Computed values

Calculations on Pd2Ni2GeTi (space group P4mm, tetragonal) with hybrid DFT (HSE06) yield a calculated band gap of 0.00 eV. With hybrid DFT (HSE06), we obtain for Zr6B3N2 (space group C2/m) a calculated band gap of 0.00 eV. Calculations on a (110)-oriented surface of CsCl-type AgLa (space group Pm-3m, cubic) (15.9 Å film) with DFT (r2SCAN) yield a calculated band gap of 0.00 eV. As measured, bulk AgLa (Pm-3m) has a band gap of 0 eV (a metal, no gap). With HISS, we obtain for the (100) surface of Mg2Cd3Te5 (space group Imm2) (4.6 Å film) a calculated band gap of 3.39 eV. Experimentally, Cd0.6Mg0.4Te (alloy, F-43m) has a band gap of 2.35 eV (film, 5 K).